Computed values

With DFT-r2SCAN, we obtain for Ge3Si3N8 (space group Imm2) a hole mass (harmonic mean over directions) of 0.764 m_e.
Calculations on TiSiC2 (space group P3m1) with DFT (LDA) yield a hole mass (harmonic mean over directions) of 0.770 m_e.
Calculations on Cs2NaScCl6 (space group P4/mmm) (at 8 GPa) with DFT-r2SCAN (remark: doubtful) yield a hole mass (harmonic mean over directions) of 1.995 m_e.
With DFT-PBE, we obtain for MgZn2O3 (space group Imm2) (-1% uniaxial strain along [010]) (remark: doubtful) a hole mass (harmonic mean over directions) of 0.654 m_e.
With DFT (LDA), we obtain for ScCu2GaO4 (space group P312) a hole mass (harmonic mean over directions) of 3.077 m_e.
Calculations on YScSi2O7 (space group C2) with rVV10 (remark: doubtful) yield a hole mass (harmonic mean over directions) of 2.248 m_e.
Calculations on h-BN (space group P6_3/mmc) (-1.2% biaxial strain in the (0001) plane) with DFT-r2SCAN (remark: doubtful) yield a hole mass (harmonic mean over directions) of 0.958 m_e.
Calculations on MgZn5O6 (space group P3m1) (-1% biaxial strain in the (0001) plane) with DFT-PBEsol yield a hole mass (harmonic mean over directions) of 0.584 m_e, an energy relative to the unstrained cell of 1.725 meV/atom and a mean in-plane stress, positive in tension of -2.183 GPa.
With SCAN, we obtain for CdZnSSe (space group Cm) a hole mass (harmonic mean over directions) of 0.364 m_e.
Experiment gives unstrained CdGa2S4 (I-4) a hole mass of 0.59 m_e (single crystal, 10 K, analysis of measured exciton spectra). With mBJ, we obtain for CdGa2S4 (space group Fd-3m) (+2.4% uniaxial strain along [001]) (remark: doubtful) a hole mass (harmonic mean over directions) of 0.840 m_e.
Calculations on BaO6BrCl (space group Cc) (+2.4% biaxial strain in the (010) plane, other dimensions held) with DFT-PBEsol (remark: doubtful) yield a hole mass (harmonic mean over directions) of 5.573 m_e.
Calculations on SnPbO2 (space group Cmc2_1) with DFT (LDA) yield a hole mass (harmonic mean over directions) of 1.480 m_e.
With DFT-PBE, we obtain for Pb3SnF10 (space group Pmmm) a hole mass (harmonic mean over directions) of 1.691 m_e.
Calculations on SrPbTi2O6 (space group P4/mmm) (+1.5% biaxial strain in the (001) plane, other dimensions held) with revTPSS (remark: doubtful) yield a hole mass (harmonic mean over directions) of 1.494 m_e.
With DFT-PBE, we obtain for cubic ZrOS (+2.25% biaxial strain in the (001) plane) a hole mass (harmonic mean over directions) of 0.672 m_e.
With DFT-PBEsol, we obtain for MgAl2SnO6 (space group R32) (at 4 GPa) a hole mass (harmonic mean over directions) of 0.663 m_e.
Calculations on GeSe2 (space group Fdd2) (+2.25% biaxial strain in the (001) plane) with DFT-PBE (remark: doubtful) yield a hole mass (harmonic mean over directions) of 3.095 m_e.
With optB86b-vdW, we obtain for Sc4GaN5 (space group R-3m) a hole mass (harmonic mean over directions) of 0.638 m_e.
Calculations on Na4LiF5 (space group R-3m) with WC (remark: doubtful) yield a hole mass (harmonic mean over directions) of 8.368 m_e.
Calculations on Ba3Sn2 (space group P4_32_12) (-1.5% uniaxial strain along [001]) with mBJ yield a hole mass (harmonic mean over directions) of 0.869 m_e.
Calculations on LiBiZr2O6 (space group Pmm2) with DFT-PBEsol (remark: doubtful) yield a hole mass (harmonic mean over directions) of 1.579 m_e.
With GLLB-SC, we obtain for MoTeBr (space group F-43m) a hole mass (harmonic mean over directions) of 3.431 m_e.
Calculations on cubic KTaO3 with DFT-PBE (remark: doubtful) yield a hole mass (harmonic mean over directions) of 1.531 m_e.
Calculations on Cs2Pt3S2Se2 (space group Fmm2) with DFT (LDA) yield a hole mass (harmonic mean over directions) of 1.094 m_e.